| compound | space group | system | lab value | functional | remark | result |
|---|---|---|---|---|---|---|
| Cs2AgBiBr6 | Fm-3m | - | - | RPBE | - | formation enthalpy -1.13 eV/atom |
| rock salt yttrium nitride | - | - | formation enthalpy = -301 kJ/mol (298 K) | vdW-DF3-opt2 | - | formation enthalpy -1.95 eV/atom |
| inverse spinel CuFe2O4 | Imma | - | - | r2SCAN0 | - | lattice parameter along the a axis 5.794 Å; lattice parameter b 5.743 Å; unit-cell edge length c 8.741 Å |
| Be₂SiO₄ (beryllium silicate) | R3̄ | - | formation enthalpy = -2117 kJ/mol, or -3.134 eV/atom (298 K) | B3LYP | - | formation enthalpy -3.07 eV/atom |
| Cr₃Si (trichromium silicide) | Pm3̄n | - | a = 4.555 Å (A15) | optB88-vdW | - | lattice parameter along the a axis 4.510 Å |
| YAG (YAG) | - | on the r2SCAN structure | refractive index = 1.83 (garnet, at 1060 nm) | DFT-HSE06 | on the structure from r²SCAN, of the electrons alone, at long wavelengths | refractive index n 1.82; optical anisotropy Δn 0.000 |
| CrF₂ (chromium(II) fluoride) | P2₁/c | - | - | r2SCAN+D3 | D3 may have made this false | total magnetic moment per atom 1.33 μ_B/atom |
| C54 titanium disilicide | - | - | bulk modulus = 148.9 GPa (single crystal, Hill average of Nakamura's measured elastic constants) | DFT-PBEsol | - | bulk modulus 154 GPa |
| B1 Br3 O7 Pb7 | C2/c | on the r2SCAN structure | - | DFT-HSE06 | - | calculated minimum direct band gap 2.85 eV |
| scandium chromium oxide (Sc₃CrO₆) | R3̄ | - | - | HSE06+D3 | - | calculated band gap E_g 5.01 eV |
| rutile-type chromium dioxide | - | - | a = 4.41, c = 2.91 Å (tetragonal) | revPBE | - | lattice parameter along the a axis 4.474 Å; unit-cell edge length c 2.937 Å |
| δ-MoN | P63mc | - | a = 5.725, c = 5.608 Å (hexagonal, superstructure cell with doubled axes) | DFT-r2SCAN | - | lattice parameter along the a axis 5.737 Å; unit-cell edge length c 5.638 Å |
| Nd2Te3 | Pnma | - | Nd2Te3 (phase not stated): formation enthalpy = -190 kcal/mol, or -1.65 eV/atom (298 K) | DFT-HSE06 | - | formation enthalpy -1.74 eV/atom |
| sodium indium telluride (NaInTe₂) | I4/mcm | - | - | DFT-PBEsol | - | calculated minimum direct band gap 0.71 eV |
| reedmergnerite (NaSi₃BO₈) | - | - | - | DFT-PBEsol | - | isotropic modulus of rigidity 45.7 GPa; Young's modulus (isotropic average) 112 GPa; Poisson coefficient ν in the isotropic approximation 0.228; elastic modulus C11 210 GPa; elastic modulus C12 10.7 GPa; elastic modulus C13 47.1 GPa |
| HfMo2 | Fd-3m | - | volume = 17.93 Å³/atom (diffraction) | MACE-MPA-0 (a learned potential that was trained on PBE), at its own relaxed structure and not DFT's | - | volume 17.9 Å³ per atom |
| rutile tin dioxide | - | - | - | revPBE+D3 | the highest polar mode's | TO phonon wavenumber at the Brillouin zone centre 574 cm-1 |
| Rb2TeI6 | Fm-3m | - | Rb2TeI6 (P4/mnc): optical gap = 1.43 eV (optical) | DFT-HSE06 | - | calculated band gap E_g 1.99 eV |
| barium silver tin sulfide (BaAg₂SnS₄) | I222 | on the r2SCAN structure | - | DD-r2SCANH with spin-orbit coupling | - | calculated minimum direct band gap 2.32 eV |
| euclase (BeAlSiO₄(OH)) | - | - | - | HSEsol | - | isotropic modulus of rigidity 101 GPa; Young's modulus (isotropic average) 250 GPa; Poisson coefficient ν in the isotropic approximation 0.240; elastic modulus C11 298 GPa; elastic modulus C12 89.3 GPa; elastic modulus C13 107 GPa |
| H-phase Ti₂CS | - | - | - | rev-vdW-DF2 | - | elastic modulus C33 365 GPa; elastic modulus C44 169 GPa; elastic modulus C66 121 GPa |
| CrB-type yttrium monosilicide | - | - | - | LAK | - | volume 22.0 Å³ per atom |
| InAlP2 | I-42d | - | - | DFT-HSE06 | - | formation enthalpy -0.54 eV/atom |
| OsO₄ (osmium tetroxide) | C2/c | - | - | HSE06+D3 | - | calculated minimum direct band gap 4.98 eV |